Compound; Space group; System; Functional; Remark; Result; lab value
Ni4GeSi; Pmn21; -; PET-OMat-S (machine-learned potential); -; V/N 11.4 Å^3/atom; -
Sr₂PdO₃ (010); Immm; 4.0 Å thick film; HSE; -; calculated E_g (direct) 2.111 eV; -
B₂NAs (010); C2/m; 5.3 Å thick film; r²SCAN; -; calculated band gap 0.40 eV; -
GeGa2Te4; -; neutral Ga vacancy (site 1 of 2) in a sheet, 28-atom cell; GGA-PBEsol; doubtful; electron work function 4.99 eV; -
In₃P₂Sb (100); I-4m2; 4.3 Å thick film; PW91; -; conduction band minimum below the vacuum level 3.68 eV; -
NbMoAs₄; C2/m; -; PET-OMat-S (machine-learned potential); -; V/N 16.7 Å^3/atom; -
MoWSi₄; P4/nmm; -; GGA-PBE; -; formation energy per atom -0.41 eV/atom; -
NiCu₆; C2/m; -; r²SCAN; -; V/N 11.3 Å^3/atom; -
Mg₂MnB₆ (001); C2/m; 12.4 Å thick film; GGA-PBE; -; "density of states within about 0.2 eV of the Fermi energy 0.288 states/eV per atom; spin polarization P close to the Fermi level 8.18 %"; -
diamond cubic Si; Fd-3m; (111) surface, 12.5 Å film, hydrogen-capped; r²SCAN; -; valence band maximum below the vacuum level 4.93 eV; -
Cd₂ZnSeSTe; Pmm2; chlorine-for-sulfur substitution (Cl_S) (next to 2 Cd and 2 Zn), 1/4 substitution; GGA-PBE; -; "cell length a 4.414 Å; b 4.366 Å; c-axis lattice parameter 18.38 Å; mean distance between the dopant and its 4 nearest neighbours 2.896 Å; volume change per atom 3.853 %"; -
CuO (copper monoxide); P4₂/mmc; (101) surface plane, 10.1 Å thick film; PBE+D3(BJ); -; electron work function 5.46 eV; CuO (C2/c): work function = 5.34 eV (photoemission)
TiAl2; I41/amd; (001) surface, 18.2 Å film; PET-OMAD-S (machine-learned potential); -; surface energy per unit area 1.69 J/m2; -
BaCaHf₂O₆; I-42m; -; r2SCAN+D3(BJ)-ATM; -; formation energy per atom -3.64 eV/atom; -
zinc-blende cadmium(II) selenide; F-43m; -; MACE-MPA-0 (machine-learned potential); -; "longitudinal sound velocity v_l (polycrystalline) 3.250 km s⁻¹; shear sound speed (polycrystalline) 1.543 km s⁻¹; Debye temperature (elastic) 165.8 K"; CdSe (P63mc): longitudinal speed of sound = 3.86 km/s (300 K), transverse speed of sound = 1.54 km/s (300 K), Debye temperature = 180 K
lonsdaleite (carbon); P6₃/mmc; -; GGA-PBE; -; "cell length a 2.509 Å; c-axis lattice parameter 4.176 Å; calculated density 3.504 g/cm3; average nearest-neighbour interatomic distance 1.540 Å; minimum interatomic distance excluding H atoms 1.540 Å"; "a = 2.52, c = 4.12 Å (diffraction); C (phase not stated): density = 2.25 g/cm³"
BiPO₄ (bismuth orthophosphate); Cmcm; (001) surface plane, 10.8 Å thick film; r²SCAN; -; calculated band gap 4.39 eV; bulk BiPO4 (P21/c): band gap = 4.49 eV (powder, diffuse reflectance)
LiMgPtSn; F-43m; (110) surface, 6.8 Å film; GGA-PBEsol; -; calculated band gap 0.00 eV; -
W₂Mo (010); Fmmm; 6.7 Å thick film; GGA-PBEsol; -; surface energy per unit area 3.48 J/m2; -
Ag₆ZnSi; Pmm2; lithium-for-zinc substitution (Li_Zn), 1/4 substitution; GGA-PBE; -; "cell length a 2.938 Å; b 9.141 Å; c-axis lattice parameter 5.099 Å; mean distance between the dopant and its 12 nearest neighbours 2.833 Å; volume change per atom 0.072 %"; -
CdZnS₂; P3m1; -; HSE06@PBE; -; "calculated width of the largest electronic gap close to E_F 2.326 eV; calculated highest occupied to lowest unoccupied eigenvalue gap 2.326 eV"; -
AlBNP; P3m1; neutral B-on-P antisite, 36-atom cell; PBE0; doubtful; calculated width of the largest electronic gap close to E_F 1.020 eV; -
δ-hafnium(III) nitride; -; -; MS2; -; density of states within about 0.4 eV of the Fermi energy 0.276 states/eV per atom; -
Pt (platinum); -; (111) surface plane, 11.4 Å thick film; GGA-PBEsol; -; electron work function 5.81 eV; work function = 5.8 eV (single crystal, (111) face)